compound & symmetry & case & functional & volume per atom [A^3/atom] & experiment \\
\hline
trigonal CdGa₂HfO₆ & P3̄m1, No. 164 & - & SevenNet-l3i5+D3(BJ) (machine-learned potential) & 11.9 & - \\
trigonal Ti₂Ta₄CN₅ & P3m1, No. 156 & - & DFT-HSE06 & 10.5 & - \\
orthorhombic Al₃NP₂ & Imm2, No. 44 & - & PET-OMAD-S (machine-learned potential) & 16.4 & - \\
SrAuP & Cmcm & - & r²SCAN+SOC & 23.0 & - \\
CuAu-type MnRh & - & - & DFT-PBEsol & 13.3 & volume 13.75 Å³/atom (diffraction) \\
orthorhombic MoP₂ & Cmc2₁, No. 36 & - & DFT (LDA) & 14.3 & - \\
Ir2InSn & P4/mmm & - & LAK & 17.5 & - \\
rhombohedral ordered Zn₀.₂₅Hg₀.₇₅Te & R3m, No. 160 & - & SevenNet-0 (machine-learned potential) & 34.9 & - \\
tetragonal YSc₂Ni₃ & P4/mmm, No. 123 & - & DFT-r2SCAN & 16.7 & - \\
NiAu2CuSn2 & Immm & at 16 GPa & DFT-r2SCAN & 15.9 & - \\
orthorhombic Hf₂SnGeO₈ & C222, No. 21 & - & SevenNet-0+D3(BJ) (machine-learned potential) & 13.2 & - \\
wurtzite CdS & - & -0.75% uniaxial strain parallel to [11̄00] & PET-OMAD-S (machine-learned potential) & 24.7 & unstrained CdS (P63mc): volume 25.12 Å³/atom (diffraction) \\
trigonal CsK₂At₃ & P3̄m1, No. 164 & - & DFT-r2SCAN & 52.7 & - \\
monoclinic ordered Hf₀.₅Zr₀.₅Mg₅ & C2/m, No. 12 & - & DFT-PBEsol & 21.8 & - \\
monoclinic RbKLiBi & P2₁/m, No. 11 & - & DFT-HSE06 & 39.5 & - \\
monoclinic Ta₃Nb₃As₃Sb₂P & C2, No. 5 & P = 6 GPa & DFT-HSE06 & 17.6 & - \\
orthorhombic K₂PdS₂ & Cmc2₁, No. 36 & - & DFT-r2SCAN & 24.9 & - \\
EuGe2-type BaSi₂ & - & -2.4% uniaxial strain parallel to [112̄0] & MACE-MPA-0 (machine-learned potential) & 25.5 & unstrained BaSi2 (P-3m1): volume 25.20 Å³/atom (diffraction) \\
rhombohedral ordered Sn₀.₃Ge₀.₇ & R3m, No. 160 & - & PET-OMAD-S (machine-learned potential) & 26.2 & - \\
monoclinic CsAlTe₂ & C2/c, No. 15 & - & DFT-HSE06 & 42.8 & - \\
tetragonal ZrPtPd₂ & P4/mmm, No. 123 & - & PET-OMAD-S (machine-learned potential) & 15.7 & - \\
cubic BaSrPb & F4̄3m, No. 216 & - & LC-ωPBE & 46.3 & - \\
Y2AuO2 & I4/mmm & - & r²SCAN+D3(BJ) & 17.5 & - \\
orthorhombic ordered HgSe₀.₇₅S₀.₂₅ & Amm2, No. 38 & P = 3 GPa & DFT-PBEsol & 27.8 & - \\
tetragonal AlBP₂ & P4̄m2, No. 115 & -1% (001) biaxial strain & DFT-PBEsol & 15.5 & - \\
trigonal Cd₂ZnTe₃ & P3m1, No. 156 & +0.5% (0001) biaxial strain & Stillinger-Weber (force field) & 32.1 & - \\
RuCuGaAl & F-43m & - & optB88-vdW & 13.6 & - \\
tetragonal Pt₃Ni₂Au & P4/mmm, No. 123 & P = 7.5 GPa & EAM (force field) & 13.3 & - \\
Ba2ScO3 & Immm & -0.75% uniaxial strain along [001] & r²SCAN+SOC & 18.4 & - \\
rhombohedral ordered AlP₀.₅Sb₀.₅ & R3m, No. 160 & P = 1 GPa & DFT-PBEsol & 24.3 & - \\
tetragonal Cu₂In & I4/mmm, No. 139 & - & MACE-MPA-0 (machine-learned potential) & 15.3 & - \\
Sr2CuGa3 & P-6m2 & - & SevenNet-0 (machine-learned potential) & 25.4 & - \\